B2 La1 Ru2 (Fddd, No. 70); r²SCAN; formation energy: -0.6 eV atom⁻¹
Ba12La7LuTi8Nb8O60 (P3m1); r²SCAN; formation energy: -3.4 eV atom⁻¹
Ge2 Ru2 Tb1 (I4/mmm, No. 139); r²SCAN; formation energy: -0.7 eV atom⁻¹
Ba1 Se4 Tm2 (Pnma, No. 62); r²SCAN; formation energy: -2.3 eV atom⁻¹
Hf5 N1 Ti3 (P6₃/mcm, No. 193), no spin; r²SCAN; formation energy: -0.2 eV atom⁻¹
As1 Bi1 Se3 (Pnma, No. 62); optB86b-vdW; formation energy: -0.2 eV atom⁻¹
Au1 Ba2 Bi1 (Fm-3m, No. 225); r²SCAN; formation energy: -1.0 eV atom⁻¹
In16 Mo1 Nb15 O48 (P1, No. 1); r²SCAN+rVV10; formation energy: -2.3 eV atom⁻¹
Ca7 F16 Zn1 (Fm-3m, No. 225); PBE0; formation energy: -3.9 eV atom⁻¹
Cu3 Se1 Te3 V1 (R3m, No. 160); HSE06; formation energy: -0.4 eV atom⁻¹
zincblende AlN; r²SCAN; formation energy: -1.6 eV atom⁻¹; vs measured: AlN (P63mc): formation enthalpy = -311.1 kJ/mol (high-temperature oxide melt drop solution calorimetry)
Ag2 Cd1 Sn1 Te4 (I-42m, No. 121); HSE06; formation energy: -0.3 eV atom⁻¹
Cu1 Rb2 Ta1 Te4 (Fddd, No. 70); r²SCAN+rVV10; formation energy: -0.7 eV atom⁻¹
Ag5 In1 Y12 (Immm, No. 71); r²SCAN; formation energy: -0.2 eV atom⁻¹
Al1 B2 Co2 (Cmmm, No. 65); r²SCAN; formation energy: -0.3 eV atom⁻¹
Ag2 Hg1 S1 Se3 Sn1 (P1, No. 1); r²SCAN+rVV10; formation energy: -0.3 eV atom⁻¹